Simulation summary

1. orthorhombic tridymite (silicon(IV) oxide) [C2221, #20], -1% uniaxial strain along [100]: DFT-PBE V/N 15.5 A^3/atom; vs expt.: unstrained SiO2 (C2221): volume 15.08 Å³/atom (diffraction)
2. CdZnSnO4 [Pmc21], at 8 GPa: DFT-PBE electron band mass 0.16 m0
3. cubic CsMoIn2F6 [Fm-3m, #225]: DFT-PBE formation energy from the elements -2.03 eV/atom
4. W3MoIr2Cu2 [Pm], -1.5% biaxial strain in the (010) plane: DFT (r2SCAN) lattice parameter a 5.275 angstrom, b lattice parameter 4.494 angstrom, unit-cell edge length c 5.424 angstrom, D_calc 17.03 g cm⁻³, average nearest-neighbour interatomic distance 2.622 angstrom, shortest Cu nearest-neighbour distance 2.636 angstrom